Simulation summary

Within r2SCAN, In4Al2P3Sb3 in P3m1, trigonal (+1.6% strain along [11-20], no Poisson relaxation) (remark: without LO-TO splitting) is found to have a highest Γ-point phonon frequency of 420 cm^-1.
Mg3Zr2 in R-3m (+2% biaxial strain in the (0001) plane) was studied in EAM (force field) (remark: without LO-TO splitting), where its highest Γ-point phonon frequency equals 270 cm^-1.
IrCu2 in Immm, orthorhombic was studied in MACE-MPA-0 (machine-learned potential) (remark: without LO-TO splitting), where its highest Γ-point phonon frequency equals 188 cm^-1.
Within PBEsol, MgHfN2 in I4_1/amd, tetragonal (remark: without LO-TO splitting) is found to have a highest Γ-point phonon frequency of 559 cm^-1.
Within PBEsol, SrCu2GaSn in Imm2, orthorhombic (remark: without LO-TO splitting) is found to have a highest Γ-point phonon frequency of 212 cm^-1.
Zr4InSiC2 in P-6m2, hexagonal was studied in PBEsol (remark: without LO-TO splitting), where its highest Γ-point phonon frequency equals 573 cm^-1.
SnS2 (stannic sulfide) in Pbcn, orthorhombic was studied in PBEsol (remark: without LO-TO splitting), where its highest Γ-point phonon frequency equals 337 cm^-1. Measurements on SnS2 (P-3m1) find a highest zone-centre phonon of 339 cm⁻¹ (single crystal, room-temperature far-infrared reflectivity).
CaNb2O6 (calcium metaniobate) in C2/m, monoclinic ((001)-plane biaxial strain: +1%) was studied in PBEsol (remark: without LO-TO splitting), where its highest Γ-point phonon frequency equals 847 cm^-1. As measured, unstrained CaNb2O6 (Pbcn) has a highest zone-centre phonon of 904 cm⁻¹ (powder, FT-Raman at room temperature).
Mn2AlGe in I4mm, tetragonal was studied in LDA (remark: without LO-TO splitting), where its highest Γ-point phonon frequency equals 443 cm^-1.
Within r2SCAN, TaB2 (tantalum diboride) in R-3m, rhombohedral (remark: without LO-TO splitting) is found to have a highest Γ-point phonon frequency of 724 cm^-1.
Within vdW-DF3-opt2, Sr2SBr2 in R-3m, rhombohedral (remark: without LO-TO splitting) is found to have a highest Γ-point phonon frequency of 228 cm^-1.
Mg2ZnI6 in C2/m (on the lattice of Mg2CdI6) was studied in rVV10 (remark: without LO-TO splitting), where its highest Γ-point phonon frequency equals 227 cm^-1.
ordered AgGaS0.5Te1.5 in C2, monoclinic (at a pressure of 1.5 GPa) was studied in PBEsol (remark: without LO-TO splitting), where its highest Γ-point phonon frequency equals 322 cm^-1.
Within r2SCAN, Lu3GaInN5 in Imm2, orthorhombic (remark: without LO-TO splitting) is found to have a highest Γ-point phonon frequency of 635 cm^-1.
CaPtZn2 in P4/mmm, tetragonal was studied in HSE06 (remark: without LO-TO splitting), where its highest Γ-point phonon frequency equals 254 cm^-1.
Within PBEsol, LaPdCuZn in R3m, rhombohedral (remark: without LO-TO splitting) is found to have a highest Γ-point phonon frequency of 206 cm^-1.